Calculated properties

Formula	Symmetry	Case	Method	Remark	Result	measured
alpha-titanium	-	-	r2SCAN	-	elastic stiffness coefficient c$_{13}$ 76.28 GPa; elastic stiffness coefficient c$_{33}$ 197.6 GPa; elastic stiffness coefficient c$_{44}$ 51.79 GPa; Poisson's ratio (Voigt–Reuss–Hill average) 0.305; longitudinal wave velocity of the polycrystalline aggregate 6.394 km/s; isotropic aggregate V$_{S}$ 3.387 km/s	C13 = 69 GPa (hcp alpha, single crystal, ultrasonic), C33 = 181 GPa (α (hcp), single crystal, 298 K), C44 = 46.7 GPa (hexagonal, single crystal, 293 K), Poisson's ratio = 0.34 (>99% pure), longitudinal speed of sound = 6.33 km/s (polycrystal, 293 K), transverse speed of sound = 3.11 km/s (polycrystal, 293 K)
NiCo$_{2}$Ru$_{6}$Nb$_{3}$	Pmm2, orthorhombic	at 4 GPa	PBE	-	lattice parameter along the a axis 3.805 angstrom; b lattice parameter 3.825 angstrom; cell length c 11.29 angstrom; ρ 10.73 g/cm3; average nearest-neighbor distance ⟨d$_{NN}$⟩ 2.653 angstrom; distance from ruthenium to the closest atom in its first coordination shell 2.617 angstrom	-
Mg2SnGeN4	Pc	-	PET-MAD-S 1.6 (machine-learned potential)	without LO-TO splitting	ω$_{max}$(Γ) 726 1/cm	-
scandium aluminate	P6$_{3}$/mmc, hexagonal	-	PBEsol	-	atomic volume 10.3 Å³ per atom	ScAlO3 (Pnma): volume = 9.30 Å³/atom (293 K, diffraction)
ordered HfSn$_{0.5}$Si$_{0.25}$Ge$_{0.25}$O$_{4}$	P$\bar{4}$m2, tetragonal	-	PBEsol	-	orientationally averaged effective hole mass (harmonic average) 1.470 m₀	-
ordered Mg$_{0.5}$Zn$_{0.5}$O	Pmn2$_{1}$, orthorhombic	-	HSE06	-	calculated bandgap energy 3.45 eV	Mg0.5Zn0.5O (alloy): band gap = 4.5 eV (film)
carbon	Fd$\bar{3}$m, cubic	at 1.5 GPa	r²SCAN+rVV10	-	atomic volume 5.6 Å³ per atom	C (Fd-3m) at ambient pressure: volume = 5.67 Å³/atom (313 K, diffraction)
VRuO$_{4}$	Cmmm, orthorhombic	+1% biaxial strain in the (001) plane	revPBE	-	DOS near E$_{F}$ (about ±0.2 eV) 0.545 states/eV per atom	-
galena (PbS)	Fm-3m	+3.6% shear strain between [001] and [110]	PBE	without LO-TO splitting	ω$_{max}$(Γ) 57 1/cm	unstrained PbS (Fm-3m): highest zone-centre phonon = 65 cm⁻¹ (at 300 K)
Al2PAs	R3m	+0.5% uniaxial strain along [0001]	PBEsol	without LO-TO splitting	ω$_{max}$(Γ) 414 1/cm	-
ordered GaSe$_{0.5}$S$_{0.5}$	R3m, rhombohedral	-	PBE+D3(BJ)	-	frequency of the lowest Γ-point optical mode (negative values denote imaginary frequencies) 63.32 1/cm	-
ZnHgMgTe$_{3}$	P3m1, trigonal	on the lattice of CdHgZnTe3	PBE	-	calculated bandgap energy 0.31 eV	-